First-principles data

In the lab, unstrained Zn4InGaO7 (P63/mmc) shows a = 3.285, c = 32.906 Å (single crystal, single-crystal XRD). With PBE, we obtain for Zn4InGaO7 (P6_3/mmc) ((0001) in-plane biaxial strain of +1.2%) a cell parameter a of 3.365 Å, a lattice constant c of 32.96 Å, a volumetric mass density of 5.736 g cm⁻³, an average nearest-neighbor distance of 1.998 Å, a shortest O–X distance (X in the first shell) of 1.943 Å and a longest center-to-vertex distance in the O coordination polyhedron of 2.223 Å.

With PBEsol, we obtain for ordered Ge0.25Si0.75 (P-4m2) ((001) in-plane biaxial strain of -3%) a cell parameter a of 3.772 Å, a lattice constant c of 5.624 Å, a volumetric mass density of 3.256 g cm⁻³, an average nearest-neighbor distance of 2.343 Å, a shortest Si–X distance (X in the first shell) of 2.334 Å and a longest center-to-vertex distance in the Si coordination polyhedron of 2.371 Å.

Calculations on ScGa3Al2N6 (Cm) with PBE yield a cell parameter a of 11.81 Å, a lattice constant b of 3.234 Å, a lattice constant c of 7.685 Å, a volumetric mass density of 4.582 g cm⁻³, an average nearest-neighbor distance of 1.939 Å and an angle between the a and c axes of the conventional cell of 104.5 degrees.

With r²SCAN, we obtain for ordered Cd0.75Zn0.25Se (P2_1) a cell parameter a of 7.377 Å, a lattice constant b of 6.932 Å, a lattice constant c of 8.518 Å, a volumetric mass density of 5.478 g cm⁻³, an average nearest-neighbor distance of 2.553 Å and an angle between the a and c axes of the conventional cell of 90.03 degrees.

With PBEsol, we obtain for CoNiSi4 (R-3m) ((0001) in-plane biaxial strain of -2.4%) a cell parameter a of 3.679 Å, a lattice constant c of 37.72 Å, a volumetric mass density of 5.183 g cm⁻³, an average nearest-neighbor distance of 2.264 Å, a shortest Co–X distance (X in the first shell) of 2.252 Å and a longest center-to-vertex distance in the Co coordination polyhedron of 2.316 Å.

Calculations on GeBiSb3Te7 (P3m1) with rev-vdW-DF2 yield a cell parameter a of 4.325 Å, a lattice constant c of 23.73 Å, a volumetric mass density of 6.651 g cm⁻³ and an average nearest-neighbor distance of 3.044 Å.

Calculations on BaCaTi2O6 (Amm2) with r²SCAN yield a cell parameter a of 7.819 Å, a lattice constant b of 5.578 Å, a lattice constant c of 5.617 Å, a volumetric mass density of 5.004 g cm⁻³, an average nearest-neighbor distance of 2.039 Å and a shortest Ba–X distance (X in the first shell) of 2.754 Å.

Calculations on BaCaNb2O6 (P4/mmm) with PBEsol yield a cell parameter a of 4.032 Å, a lattice constant c of 8.053 Å, a volumetric mass density of 5.824 g cm⁻³, an average nearest-neighbor distance of 2.167 Å, a shortest Nb–X distance (X in the first shell) of 1.967 Å and a longest center-to-vertex distance in the Nb coordination polyhedron of 2.060 Å.

As measured, Ag2PbO2 (C2/c) has b = 8.704 Å (crystal structure refinement, on the paper's own axes). With PBE, we obtain for Ag2PbO2 (C2/c) ((001) in-plane biaxial strain of +3%) a cell parameter a of 9.062 Å, a lattice constant b of 9.403 Å, a lattice constant c of 6.306 Å, a volumetric mass density of 7.840 g cm⁻³, an average nearest-neighbor distance of 2.146 Å and a shortest Pb–X distance (X in the first shell) of 2.284 Å.

Calculations on Li3Mn3SbO8 (C2/m) (+3.6% biaxial strain in the (001) plane) with PBEsol yield a cell parameter a of 10.63 Å, a lattice constant b of 6.364 Å, a lattice constant c of 6.046 Å, a volumetric mass density of 4.383 g cm⁻³, an average nearest-neighbor distance of 1.998 Å and a shortest O–X distance (X in the first shell) of 1.949 Å.

Calculations on Au4In7Sb (Amm2) (uniaxial strain ∥ [010]: +3%) with PBEsol yield a cell parameter a of 4.605 Å, a lattice constant b of 9.605 Å, a lattice constant c of 12.94 Å, a volumetric mass density of 9.938 g cm⁻³, an average nearest-neighbor distance of 2.827 Å and a shortest Sb–X distance (X in the first shell) of 2.841 Å.

With PBEsol, we obtain for GeSi2C2Sn (P3m1) a cell parameter a of 3.488 Å, a lattice constant c of 8.743 Å, a volumetric mass density of 4.894 g cm⁻³, an average nearest-neighbor distance of 1.992 Å, a shortest Si–X distance (X in the first shell) of 1.861 Å and a longest center-to-vertex distance in the Si coordination polyhedron of 2.088 Å.

Calculations on MgZn5O6 (Cm) ((001) in-plane biaxial strain of -3.6%) with PBE yield a cell parameter a of 16.45 Å, a lattice constant b of 3.175 Å, a lattice constant c of 5.452 Å, a volumetric mass density of 5.216 g cm⁻³, an average nearest-neighbor distance of 1.971 Å and a shortest Zn–X distance (X in the first shell) of 1.974 Å.

With PBE, we obtain for Ba2TiTaO6 (P4/mmm) a cell parameter a of 4.073 Å, a lattice constant c of 8.169 Å, a volumetric mass density of 7.345 g cm⁻³, an average nearest-neighbor distance of 2.184 Å, a shortest Ta–X distance (X in the first shell) of 2.015 Å and a longest center-to-vertex distance in the Ta coordination polyhedron of 2.037 Å.

Calculations on ordered Mg0.25Zn0.75O (P3m1) ((0001) in-plane biaxial strain of -1%) with PBE yield a cell parameter a of 3.260 Å, a lattice constant c of 10.62 Å, a volumetric mass density of 4.833 g cm⁻³, an average nearest-neighbor distance of 1.991 Å, a shortest Mg–X distance (X in the first shell) of 1.975 Å and a longest center-to-vertex distance in the Mg coordination polyhedron of 1.994 Å.

Calculations on MgHgSeTe (Pmm2) with PBE yield a cell parameter a of 4.520 Å, a lattice constant b of 4.526 Å, a lattice constant c of 6.269 Å, a volumetric mass density of 5.586 g cm⁻³ and an average nearest-neighbor distance of 2.700 Å.